DFT results

Calculations on the lithium manganese vanadium oxide Li2MnV3O8 [No. 160] (uniaxial strain ε = -0.5% along [0001]) with DFT-PBE yield an a of 5.801 Å, a c of 14.74 Å, a mass per unit volume of 4.055 g/cm3, a mean NN distance of 1.945 Å, a shortest bond length from V to its first coordination sphere of 1.895 Å and a maximum first-shell bond length around vanadium of 2.066 Å. With PET-MAD-S 1.6 (machine-learned potential), we obtain for GaAlSb2 [P3m1] (+1.5% uniaxial strain along [11-20]) a cell volume per atom of 29.5 Å³ per atom. Calculations on GeSi3C3Sn [No. 156] with PET-OMAD-S (machine-learned potential) yield a cell volume per atom of 13.9 Å³ per atom. Calculations on CaMn2PAs [No. 156] (at 2 gigapascals) with r²SCAN+rVV10 yield a DOS near E_F (about ±0.2 eV) of 0.064 states/eV per atom and a maximum local spin moment of 4.015 μ_B. Calculations on Cr2Te3 [R-3] with DFT-PBE yield a cell volume per atom of 25.1 Å³ per atom. In experiments on Cr2Te3 (P-31c), the volume is 24.27 Å³/atom (diffraction). Calculations on Ge2ZrTiO6 [No. 38] with DFT-PBE yield a conduction-band effective mass of 0.41 m₀. Calculations on wurtzite ZnO [P63mc] with DFT-PBE yield a cell volume per atom of 12.4 Å³ per atom. In experiments on it, the volume is 11.80 Å³/atom (diffraction). Calculations on Ge2SiC [No. 25] with DFT-PBEsol yield a DOS near E_F (about ±0.2 eV) of 0.151 states/eV per atom. Calculations on the barium gallium tantalum oxide Ba4GaTaO8 [No. 12] with MACE-MPA-0 (machine-learned potential) yield a formation energy from the elements of -2.82 eV atom⁻¹. Calculations on the lead cadmium hydride PbCdH4 [No. 123] with DFT-PBE yield an a of 3.756 Å, a c of 5.369 Å, a mass per unit volume of 7.094 g/cm3 and a mean NN distance of 2.273 Å. Calculations on Hg2Zn6S7Se [No. 156] (+2% biaxial strain parallel to (11-20)) with PBE+U yield a theoretical E_g of 0.66 eV. Calculations on the manganese nickel oxide MnNi2O3 [No. 164] with CHGNet 0.3.0 (machine-learned potential) yield a bulk modulus of 100 GPa. Calculations on a sheet of BiSbI6 with PET-OMat-S (machine-learned potential) yield a min. optical phonon freq. at Γ (imag. as negative) of 26.54 1/cm. Calculations on the rubidium silver sulfide RbAgS [No. 129] with DFT-PBEsol yield a G_VRH of 14.70 GPa, an E_VRH of 37.99 GPa, a stiffness matrix element C11 of 59.24 GPa, a stiffness matrix element C12 of 15.24 GPa and a stiffness matrix element C13 of 21.79 GPa. Calculations on Nb3Mo3C4 [P4mm] (+1.6% biaxial strain in the (001) plane) with DFT-r2SCAN yield a cell volume per atom of 12.6 Å³ per atom. Calculations on the Cr-Fe-Pt-Pd compound CrFePtPd [No. 25] ([001], [010] shear strain component = +1.12%) with DFT-PBEsol yield a mean NN distance of 2.643 Å, a shortest bond length from Fe to its first coordination sphere of 2.643 Å and a maximum first-shell bond length around iron of 2.698 Å. With DFT-PBE, we obtain for InGa3N4 [Pm] (-1% uniaxial strain along [010]) a cell volume per atom of 12.7 Å³ per atom. With MS2, we obtain for CuBr [P63/mmc] a theoretical smallest valence-to-conduction band gap at the same k-point of 0.594 eV. Experiment gives CuBr (cubic, F-43m) a band gap of 2.94 eV (300 K, direct). With DFT-PBEsol, we obtain for PbCdSeTe [No. 38] (at 8 gigapascals) a cell volume per atom of 25.0 Å³ per atom. Calculations on hafnium titanate [No. 8] with PBE0 yield a theoretical smallest valence-to-conduction band gap at the same k-point of 5.591 eV. Calculations on β-indium monoselenide (at 2 gigapascals) with MACE-MPA-0+D3(BJ) (machine-learned potential) (remark: without LO-TO splitting) yield a top zone-centre optical mode of 232 1/cm. In the lab, InSe (P63/mmc) at ambient pressure shows a highest zone-centre phonon of 226.7 cm⁻¹ (single crystal, Raman). With DFT-PBE, we obtain for InGaPAs [No. 160] (-1.5% biaxial strain parallel to (0001)) (remark: without LO-TO splitting) a top zone-centre optical mode of 330 1/cm. Calculations on YLuSe2F2 [No. 166] (+0.8% biaxial strain parallel to (0001)) with r²SCAN+D3(BJ) yield a cell volume per atom of 20.5 Å³ per atom. With DFT-r2SCAN, we obtain for the zinc gallium aluminum selenide ZnGaAlSe4 [No. 82] a directionally averaged hole effective mass (harmonic mean) of 0.405 m₀. Calculations on the vanadium tantalum niobium nitride VTaNb2N4 [No. 156] with DFT-PBEsol yield a formation energy from the elements of -1.34 eV atom⁻¹. With PBE0, we obtain for In5NAs4 [No. 119] a theoretical smallest valence-to-conduction band gap at the same k-point of 0.469 eV. Calculations on a sheet of InGaSSe with PBE+D4 yield a conduction band minimum below the vacuum level of 4.26 eV. Calculations on tin disulfide [No. 194] with PBE+D3 yield a formation energy from the elements of -0.21 eV atom⁻¹. Experimentally, SnS2 (hexagonal, P-3m1) has a formation enthalpy of -153.6 kJ/mol (298.15 K). With DFT-PBE, we obtain for SrCaTa2O6 [P4/mmm] a bulk modulus of 185 GPa. Calculations on ScGa2AlO6 [R3] (-2.25% biaxial strain in the (0001) plane, other dimensions held) with DFT (LDA) yield a conduction-band effective mass of 0.43 m₀. Calculations on SnSiS2Se2 [No. 10] with PBE+D3(BJ) yield a theoretical E_g of 0.47 eV. Calculations on AlB3N4 [No. 12] with AM05 yield a conduction-band effective mass of 0.85 m₀.